DFT results

Mn₆CuAlC₂ (space group P4/mmm, tetragonal) by DFT (PBEsol) => computed band gap 0.00 eV
Nb₃Ti₂Ge₃ (space group P6₃/mcm, hexagonal) by WC => density of states within about 0.4 eV of the Fermi level 0.879 states/eV per atom
Pb4HgSe5 (space group I4/mmm) by LAK (remark: doubtful) => density of states within about 0.2 eV of the Fermi level 0.032 states/eV per atom
Zr3TiO6Se2 (space group Pm), at 3 GPa by r2SCAN meta-GGA (remark: doubtful) => electron effective mass 2.50 electron masses
ZnAlC (space group F4̄3m, cubic) by PBE+D3 (remark: doubtful: the cell is unstable against strain in DFT) => elastic constant C11 139.1 GPa, elastic constant C12 97.98 GPa, elastic constant C44 -158.3 GPa
SnPb₉Si₆ (space group P3m1, trigonal) by DFT (PBE) => density of states within about 0.4 eV of the Fermi level 0.366 states/eV per atom
Mn₂Pd₃Ag₃ (space group I4mm, tetragonal) by SevenNet-l3i5 (machine-learned potential) => lowest optical phonon at the zone centre (negative if imaginary) 70.23 cm⁻¹
cubic CsCdCl3 (space group Pm-3m) by SevenNet-0 (machine-learned potential) => volume 30.5 Å³ per atom; vs experiment: volume = 28.12 Å³/atom (diffraction)
NbMo2N3 (space group P-6m2), +0.5% biaxial strain in the (10-10) plane by DFT (PBEsol) => volume 10.1 Å³ per atom
Ba₂ZrSnO₆ (space group P4/mmm, tetragonal), +3% strain along the [001] axis, no transverse cell relaxation by DFT (PBEsol) => mean distance to the nearest neighbour 2.261 Å, shortest distance from Zr to its first shell of neighbours 2.083 Å, longest distance from Zr to its first shell of neighbours 2.144 Å
ordered In₀.₅Ga₀.₅Se (space group P4/mmm, tetragonal), ε_biax = +4.5% in the (001) plane, all other strains zero by DFT (PBEsol) => lowest optical phonon at the zone centre (negative if imaginary) -28.17 cm⁻¹
GaAl4PAs4 (space group R3m), -1% biaxial strain in the (0001) plane by r2SCAN meta-GGA => volume 22.0 Å³ per atom
Ag2MnSe2O8 (space group C2/c) by r2SCAN meta-GGA => magnetic moment 0.00 μB per atom
Ga₅PAs₂Sb₂ (space group R3m, rhombohedral), under 1.5 GPa pressure by DFT (PBEsol) => computed band gap 0.00 eV
PdNi₃Ge₄ (space group Pm, monoclinic) by PET-OMat-S (machine-learned potential) (remark: without LO-TO splitting) => highest zone-center phonon 263 cm⁻¹
W₃GeSi₅ (space group Cm, monoclinic) by DFT (PBE) (remark: doubtful) => density of states within about 0.2 eV of the Fermi level 0.095 states/eV per atom